Simulation summary

* orthorhombic Mo2PtCo5 (Amm2, No. 38): mBEEF calculated electronic band gap 0.00 eV
* orthorhombic WNb2O6 (C222, No. 21): HSE06 DOS near EF (about ±0.2 eV) 0.433 states/eV per atom
* tetragonal Y2Ni3MnGe4 (P-4m2, No. 115), (001) biaxial strain, ε = -2.4%: LDA net magnetization 0.23 μ_B/atom
* HfTiRh6 (P4/mmm): LDA DOS near EF (about ±0.2 eV) 0.941 states/eV per atom
* cubic TiFe2Ge (Fm-3m, No. 225), at the lattice parameters of HfFe2Ge: LDA net magnetization 0.00 μ_B/atom
* triclinic Ti2FePtNi4Pd4 (P1, No. 1), at the lattice parameters of Mn2FePtNi4Pd4: PBEsol mean nearest-neighbour distance 2.550 angstrom, average Ti-site bond length (12 nearest neighbors) 2.634 angstrom
* α-O (C2/m, No. 12), (100) biaxial strain, ε = -4.5%: MN15-L largest on-site spin moment 0.840 μ_B
* hexagonal close-packed Y: r2SCAN DOS near EF (about ±0.2 eV) 1.855 states/eV per atom, mean Fermi velocity ⟨vF⟩ 2.908 10⁵ m/s, arithmetic mean of the Voigt and Reuss shear moduli 24.87 GPa, VRH-averaged elastic modulus E 62.03 GPa, νH 0.247, speed of sound (longitudinal, polycrystalline) 4.095 km/s; vs measured: shear modulus = 26 GPa (298 K), Young's modulus = 63.5 GPa (CRC handbook value), Poisson's ratio = 0.265 (hcp, production-grade metal), longitudinal speed of sound = 4280 m/s (α)
* CoRh2Te2Se2 (Imma): PBEsol formation energy from the elements -0.32 eV/atom
* PbHfO3 (Ima2), +3% shear strain between [001] and [010]: r2SCAN harmonic average of the effective mass of holes over crystal directions 1.336 mₑ, E_strained − E_unstrained 1.960 meV per atom, shear component of the stress tensor 1.387 GPa
* trigonal ZrSnSe2Te2 (P-3m1, No. 164), (0001) biaxial strain, ε = +3%: r2SCAN+D3(BJ) DOS near EF (about ±0.2 eV) 0.184 states/eV per atom, E_strained − E_unstrained 16.03 meV per atom, ⟨σ∥⟩ (tension positive) 2.854 GPa
* Cs2CaMn2Te4 (C2/m), +2.4% biaxial strain in the (010) plane: r2SCAN longest Te bond length in the first coordination shell 2.800 angstrom, perpendicular strain ε⊥ along the (010) normal -1.254 %